Benchmark for trigonal Se (P3221)

Band gap: calculated: GGA-PBEsol 0.39 eV; PBE+D3 0.57 eV; GLLB-SC 1.52 eV; GW (G0W0@PBEsol) 1.60 eV; r2SCAN meta-GGA 1.11 eV; DFT-LDA 0.36 eV; rev-vdW-DF2 0.46 eV; r²SCAN+D3(BJ) 1.08 eV; GW (G0W0@LDA) 1.63 eV; HSE06 hybrid DFT 1.08 eV; PBE0 3.10 eV; PBEsol+SOC 0.26 eV; r²SCAN+D4 1.17 eV; mBJ 0.83 eV | lab: 1.8 eV (298 K); 1.85 eV; 1.87 eV (trigonal); 1.79 eV (hexagonal (grey, metallic), 300 K)
C11: calculated: DFT-LDA 53.23 GPa; rev-vdW-DF2 30.26 GPa; r2SCAN meta-GGA 13.45 GPa; r²SCAN+rVV10 22.78 GPa; PET-OMat-S+D3(BJ) (machine-learned potential) 34.64 GPa; PET-MAD-S 1.6 (machine-learned potential) 6.04 GPa; GGA-PBE 7.58 GPa; MACE-MPA-0+D3(BJ) (machine-learned potential) 25.3 GPa; r²SCAN+D3(BJ) 20.71 GPa; PBE+D3(BJ) 38.73 GPa; GGA-PBEsol 37.27 GPa; PBE+D3 23.9 GPa; revPBE+D3(BJ) 48.73 GPa; AM05 24.79 GPa | lab: 18.7 GPa (hexagonal, single crystal, 300 K); 19.8 GPa (at room temperature, on a single crystal); 18.6 GPa (trigonal, single crystal, 298 K)
Density: calculated: GGA-PBE 4.425 g/cm³; PBE+D3(BJ) 5.373 g/cm³; r²SCAN+D3(BJ) 4.855 g/cm³; GGA-PBEsol 5.455 g/cm³ | lab: 4.79 g/cm³ (hexagonal (metallic)); 4.808 g/cm³ (hexagonal, 299 K)